First-principles data

compound & symmetry & functional & volume [Å³/atom] & experiment \\
\hline
LaCoN3 & C2/m & r2SCAN & 15.7 & - \\
hexagonal Ru$_{3}$B$_{4}$ & P6$_{3}$/mmc & r2SCAN & 9.6 & - \\
gamma′-GaSe & R-3m & r2SCAN+rVV10 & 24.6 & GaSe (P63/mmc): volume = 24.13 Å³/atom (diffraction) \\
orthorhombic divanadium pentoxide (V$_{2}$O$_{5}$) & Pna2$_{1}$ & r2SCAN & 14.6 & V2O5 (Pmmn): volume = 12.65 Å³/atom (diffraction) \\